First-principles data

rev-vdW-DF2 run on copper finished: atomic volume = 12 Å^3/atom [experiment: volume 11.83 Å³/atom (diffraction)]
PBEsol run on MnP-type platinum monogermanide in Pnma finished: atomic volume = 16 Å^3/atom [experiment: volume 16.14 Å³/atom (diffraction)]
MACE-MPA-0 (machine-learned potential) run on TiSiC₂ in R3m finished: atomic volume = 12 Å^3/atom
LAK run on NaMgAs in P4/nmm finished: atomic volume = 23 Å^3/atom [experiment: volume 23.18 Å³/atom (diffraction)]
PET-OMat-S (machine-learned potential) run on hexagonal cadmium sulphide, at 1 GPa finished: atomic volume = 26 Å^3/atom [experiment: CdS (P63mc) at ambient pressure: volume 25.12 Å³/atom (diffraction)]
PBEsol run on B2 nickel beryllide finished: atomic volume = 9 Å^3/atom
PET-MAD-S 1.6 (machine-learned potential) run on fcc Ir in Fm-3m finished: atomic volume = 14 Å^3/atom [experiment: volume 14.15 Å³/atom (diffraction)]
LDA run on Sn₂Si in I4₁/amd finished: atomic volume = 22 Å^3/atom